1. intermetallic YBeGa (P-6m2), spin-restricted: DFT (r2SCAN) energy of formation -0.48 eV/atom
2. lithium copper tantalum selenide LiCu2TaSe4 (I-42m), element: Li: PET-MAD, harmonic (on a structure that the potential relaxed and DFT didn't) lowest optical phonon at Γ (negative if imaginary) by a learned potential 75 cm⁻¹, highest phonon at Γ without the LO shift by a learned potential 352 cm⁻¹, lowest phonon among the waves that double the cell (negative if imaginary) by a learned potential 15 cm⁻¹, most imaginary phonon (negative, or 0 if there is none) by a learned potential 0 cm⁻¹, top of the phonon spectrum by a learned potential 361 cm⁻¹, mean phonon frequency by a learned potential 166 cm⁻¹
3. ZnGaSbTe (Pmm2): r2SCAN+rVV10 energy of formation -0.35 eV/atom
4. disilicon dinitride oxide (Si2ON2) (I4/m): DFT (r2SCAN) net moment 0.00 μB/atom
5. ε-NbN (P63/mmc): DFT (r2SCAN) volume 10.8 Å³/atom; vs experimental value: NbN (Fm-3m): volume 10.57 Å³/atom (diffraction)
6. intermetallic EuNi4Cu (P6_3/mmc): DFT (r2SCAN) energy of formation -0.12 eV/atom
7. barium gallium antimonide BaGaSb (Cmcm): DFT (PBE) density 5.04 g/cm³, energy above competing phases 161 meV/atom, cohesive energy 2.99 eV/atom, states at Fermi level 0.44 per eV per atom
8. cesium hexafluorotantalate (CsTaF6) (P6_3/mmc): hybrid DFT (HSE06) energy of formation -3.42 eV/atom
9. barium aluminate (BaAl2O4) (Ama2): the RPA on formation and cohesion (on PBEsol's orbitals) formation energy by the RPA -3.33 eV per atom, cohesive energy by the RPA 5.87 eV per atom; vs experimental value: BaAl2O4 (P63): formation enthalpy -2324 kJ/mol (298 K, Kubaschewski's thermochemical tables)
10. intermetallic Sc2MgNi2 (P4/mbm): DFT (PBE) density 4.43 g/cm³, energy above competing phases 4 meV/atom, cohesive energy 4.25 eV/atom, states at Fermi level 0.89 per eV per atom
11. intermetallic Ca4Ir (Fd-3m): DFT (r2SCAN) net moment 0.00 μB/atom
12. lanthanum yttrium chloride LaYCl6 (P2_1/m): DFT (r2SCAN) density 3.60 g/cm³, cohesive energy 4.67 eV/atom